First-principles data

Task: estimate the DFT (PBEsol) result for intermetallic Fe3CoNi2 in Pmmm.
Answer: N(E) within ~0.2 eV of EF 0.899 states/eV per atom, DOS spin polarization near EF -59.58 % and maximum local spin moment 2.625 Bohr magnetons

Q: What does vdW-DF2 give for CaLa2S4 (calcium lanthanum sulfide) in I-42d?
A: The reciprocal of the direction-averaged inverse hole effective mass is 0.832 mₑ.

Task: estimate the r2SCAN meta-GGA result for intermetallic Ni5CuSn6 in P-3m1.
Answer: N(E) within ~0.4 eV of EF 0.458 states/eV per atom

Q: What does DFT (PBE) give for a 2D sheet of Mo3S4Se2 (remark: doubtful)?
A: The VBM depth below vacuum is 5.5 eV.

Task: estimate the DFT-LDA result for a 2D sheet of GeSb2Se4 (remark: doubtful: the gap is so narrow that the bands may be crossed or inverted).
Answer: calculated band gap 0.1 eV

Task: estimate the r2SCAN meta-GGA result for TiTaVSi6 (titanium tantalum vanadium silicide) in P2 (-3% equibiaxial strain in (001), other strain components zero).
Answer: average nearest-neighbor distance ⟨dNN⟩ 2.448 Å, shortest Ta nearest-neighbour distance 2.531 Å and maximum distance from Ta to its first-shell neighbors 2.677 Å

Q: What does PET-OMat-S (machine-learned potential) give for KRbH2 (potassium rubidium hydride) in P4/mmm?
A: The average volume per atom is 22 Å³ per atom.

Task: estimate the PBE+U result for ZnCrFeO4 spinel in Imma.
Answer: enthalpy of formation -2.0 eV per atom

Q: What does DFT (PBEsol) give for NiB (nickel boride) in Cmcm (uniaxial [001] strain of -0.75%)?
A: The calculated band gap is 0.0 eV.
As measured, unstrained NiB (Cmcm) has a band gap of 0 eV (metallic, no gap).

Q: What does DFT (PBEsol) give for Zn2SSe in P3m1 (uniaxial [11-20] strain of -1.5%)?
A: The calculated band gap is 1.3 eV.

Task: estimate the r2SCAN meta-GGA result for KF (potassium fluoride) in Fm-3m.
Answer: average volume per atom 19 Å³ per atom
When KF (Fm-3m) is measured, the volume is 19.11 Å³/atom (diffraction).

Q: What does MACE-MPA-0 (machine-learned potential) give for L12-ordered CoPd3 (at a pressure of 4 GPa)?
A: The average volume per atom is 14 Å³ per atom.